Within r2SCAN+D3(BJ), HfZr2Se3Te3 (space group P3m1) (at 4.5 GPa) is found to have an atomic volume of 25.1 Å^3/atom.
When unstrained GeS2 (amorphous, glass) is measured, the optical gap is 3.2 eV (approximate). tetragonal GeS2 (space group I-42d) (on the lattice of SiS2) was studied in DD-r2SCANH, where its computed band-gap energy equals 3.81 eV.
BaCaMg6La4 (space group I4/mmm) was studied in r2SCAN meta-GGA, where its D(E) averaged from about 0.4 eV below to about 0.4 eV above E_F equals 0.936 states/eV per atom, its maximum phonon frequency at Γ (simulation cell) equals 200.9 cm⁻¹ and its enthalpy of mixing ΔH_mix from the P4/mmm end members BaMg3La2 and CaMg3La2 equals 6.136 meV atom⁻¹.
HgHfCl6 (space group R-3) (uniaxial strain ε = +4.5% along [0001]) was studied in PET-OMat-S (machine-learned potential), where its atomic volume equals 27.4 Å^3/atom.
When Sc2O3 (cubic, Ia-3) is measured, the density is 3.85 g/cm³. Within r2SCAN meta-GGA, scandium sesquioxide (Sc2O3) (space group R-3) is found to have a mass per unit volume of 3.724 g/cc, an avg. NN distance r_NN of 2.058 angstrom, a cell length a of 5.385 angstrom, a cell length c of 14.69 angstrom and a mean distance between the oxygen site and the 4 closest atoms of 2.131 angstrom.
Within EAM (force field), hcp Ag (space group P63/mmc) (+2% biaxial strain in the (11-20) plane) is found to have a strain energy of 6.465 meV atom⁻¹ and an average in-plane normal stress (+ tensile, − compressive) of 3.069 GPa.
Within LAK, TaPd (space group P4/nmm) is found to have a formation energy per atom of -0.31 eV/atom.
Ni2AgIn (space group P4/mmm) was studied in SevenNet-l3i5 (machine-learned potential), where its Hill shear modulus equals 39.47 GPa, its Young's modulus (Voigt–Reuss–Hill average) equals 107.0 GPa, its single-crystal elastic constant C11 equals 164.9 GPa, its single-crystal elastic constant C12 equals 97.15 GPa, its single-crystal elastic constant C13 equals 110.2 GPa and its single-crystal elastic constant C33 equals 146.6 GPa.
Mn3RhAs (space group P-4m2) was studied in DFT (PBEsol), where its mass per unit volume equals 6.761 g/cc, its avg. NN distance r_NN equals 2.382 angstrom, its cell length a equals 3.875 angstrom and its mean distance between the rhodium site and the 8 closest atoms equals 2.589 angstrom.
In the lab, unstrained Li2O (Fm-3m) shows a volume of 8.26 Å³/atom (diffraction). Within r2SCAN meta-GGA, Li2O (space group Fm-3m) (-1.5% biaxial strain in the (110) plane) is found to have an atomic volume of 7.8 Å^3/atom.
Au2AgIn2Sn (space group P-4m2) was studied in DFT (PBEsol), where its lowest zone-center optical phonon frequency (negative if imaginary) equals 39.09 cm⁻¹.
CaGa2As2O7 (space group R32) was studied in r2SCAN+rVV10, where its computed smallest valence-to-conduction band gap at the same k-point equals 4.468 eV.